rhombohedral LaAg2Zn [#166] was studied in GGA-PBEsol, where its formation energy equals -0.22 eV per atom.

Within LDA, Heusler TaCo2Al is found to have a density of states within about 0.4 eV of the Fermi level of 0.799 states/eV per atom, a spin polarisation near the Fermi level of -6.07 % and a largest spin moment on one atom of 0.662 μB. In the lab, it shows an ordered moment of 0.75 μB (for Co).